Simulation summary

Crystal, Space group, Case, Theory, Volume per atom [Å3/atom], observed
indium phosphide (InP), -, (001) plane strained biaxially by -1.5%, DFT (PBE), 26.0, unstrained InP (F-43m): volume 25.27 Å³/atom (diffraction)
Li2SbAsO6, R3, -, DFT (r2SCAN), 10.3, -